ordered WTaS1.5Te2Se0.5 in P3m1; DFT-LDA; calculated band-gap energy: 0.00 eV
(010) MnP-type platinum monogermanide surface in Pnma, film 9.2 angstroms in thickness; r2SCAN meta-GGA; calculated band-gap energy: 0.00 eV; vs experiment: bulk PtGe (B31, Pnma): band gap = 0 eV (a metal, no gap)
ordered CsSn0.5Ge0.5Br1.5Cl1.5 in Pmmm; HSE06 hybrid DFT; calculated band-gap energy: 0.48 eV
(10-10) TiTaN2 surface in P-3m1, film 10.2 angstroms in thickness; DFT (PBE); calculated band-gap energy: 0.00 eV
BiSc3Se2Te3S, two-dimensional structure; PBE+SOC; calculated band-gap energy: 0.65 eV
(100) HfTi2 surface in C2/m, film 10.6 angstroms in thickness; DFT (PBE); calculated band-gap energy: 0.00 eV
LaY2LuO6 in P3m1; DFT (PBEsol); calculated band-gap energy: 3.90 eV
(100) IrSbS surface in Pmn2_1, film 9.6 angstroms in thickness; rev-vdW-DF2; calculated band-gap energy: 0.00 eV
(100) RuPdGeSi surface in P2_1, film 9.6 angstroms in thickness; r2SCAN meta-GGA; calculated band-gap energy: 0.00 eV
indium(II) selenide in R3m, two-dimensional structure, 1 layer thick; r2SCAN meta-GGA; calculated band-gap energy: 2.11 eV; vs experiment: InSe (gamma, layered, R3m): optical gap = 1.69 eV (few layers, 3 layers, 300 K, photoluminescence)
alpha-stannous oxide in P4/nmm, two-dimensional structure, number of layers: 2; rev-vdW-DF2; calculated band-gap energy: 1.22 eV; vs experiment: SnO (P4/nmm): optical gap = 4.2 eV (nanostructure, 1 layer, electron energy-loss onset)
(110) chalcopyrite cadmium tin diarsenide surface, film 8.6 angstroms in thickness; DFT (PBEsol); calculated band-gap energy: 0.60 eV; vs experiment: bulk CdSnAs2 (chalcopyrite, I-42d): band gap = 0.26 eV (0 K)
ordered Na1.25Li0.75O in P-43m; mBJ; calculated band-gap energy: 5.59 eV
Li2GeTeO6 in R3; PBEsol+D3(BJ); calculated band-gap energy: 3.21 eV; vs experiment: band gap = 4.65 eV (powder, diffuse reflectance)
titanium, slab model of the (0001) surface, ~9 Å thick, outermost Ti replaced by Nb; WC; calculated band-gap energy: 0.00 eV
ordered Sn0.25Si0.25Ge0.5 in P-4m2; AM05; calculated band-gap energy: 0.00 eV
orthorhombic germanium monoselenide; HSE06@PBE; calculated band-gap energy: 1.15 eV; vs experiment: band gap = 1.08 eV (indirect)
Ta3Nb2WC6 in P-62m; r2SCAN meta-GGA; calculated band-gap energy: 0.00 eV
HfZrN2I2 in R3m, sheet, 3 layers; HSEsol; calculated band-gap energy: 1.43 eV
Sr4Nb2TiPbO12 in P4/mmm; MS2; calculated band-gap energy: 0.00 eV
AlCdZr2Ni4In2 in Amm2; DFT (PBE); calculated band-gap energy: 0.00 eV
MgZnO2 in P3m1, (11-20) surface, 9.8 Å film; HSE06@PBE; calculated band-gap energy: 3.87 eV; vs experiment: Mg0.5Zn0.5O (alloy): band gap = 4.5 eV (film)
1T-hafnium(IV) selenide, two-dimensional structure, number of layers: 3; r2SCAN+rVV10; calculated band-gap energy: 0.72 eV; vs experiment: bulk HfSe2 (P-3m1): band gap = 1.13 eV
aragonite-type strontium carbonate; DFT (PBE); calculated band-gap energy: 4.49 eV
Tl3InGa2C3 in P-62m, (10-10) surface, 16.0 Å film; DFT (PBEsol); calculated band-gap energy: 0.00 eV
anatase-type stannic oxide; HSE06@PBE; calculated band-gap energy: 3.25 eV; vs experiment: SnO2 (rutile, P42/mnm): band gap = 3.5 eV
paraguanajuatite (bismuth triselenide), two-dimensional structure, number of layers: 2; PBE0@PBE; calculated band-gap energy: 1.35 eV; vs experiment: Bi2Se3 (tetradymite-type layered, R-3m): optical gap = 0.82 eV (few layers, film, 2 layers, optical absorption)
MgSbS3, two-dimensional structure; PW91; calculated band-gap energy: 1.47 eV
In3Al2As5 in Imm2, (100) surface, 4.2 Å film; DFT (PBEsol); calculated band-gap energy: 1.60 eV
(11-20) SrMg2N2 surface in P-3m1, film 5.5 angstroms in thickness; DFT-LDA (remark: doubtful: the gap is so narrow that the bands may be crossed or inverted); calculated band-gap energy: 0.09 eV
orthorhombic calcium dibromide; MS2; calculated band-gap energy: 5.22 eV
(100) Ag3Sb surface in Pmmn, film 9.6 angstroms in thickness; DFT (PBE); calculated band-gap energy: 0.00 eV; vs experiment: bulk Ag3Sb (phase not stated): band gap = 0 eV (metallic, no gap)